DFT results

compound & symmetry & case & measured & theory & result \\
\hline
CaGeSr & P4/nmm, #129 & (100) surface, 22.0 Å thick layer & - & PBEsol+D3(BJ) & calculated E$_g$ (direct) 0.257 eV \\
PtTa$_5$ & C2/m, #12 & (110) surface, 9.5 Å thick layer & - & DFT (PBEsol) & density of electronic states g(E) within roughly 0.2 eV on either side of the Fermi level 0.785 states/eV per atom \\
Fe$_2$NaSb$_2$ & I4/mmm, #139 & (100) surface, 5.2 Å thick layer & - & DFT (PBEsol) & average nearest-neighbor distance 2.602 Å; slab thickness d between the centres of the outermost atoms 3.298 Å; smallest interatomic separation 2.315 Å \\
AgBiCl$_6$Cs$_2$ & I4/m, #87 & (100) surface, 3.8 Å thick layer & AgBiCl6Cs2 (Fm-3m): ionisation energy = 6 eV (film, UPS) & DFT (r2SCAN) & ionization potential 5.34 eV \\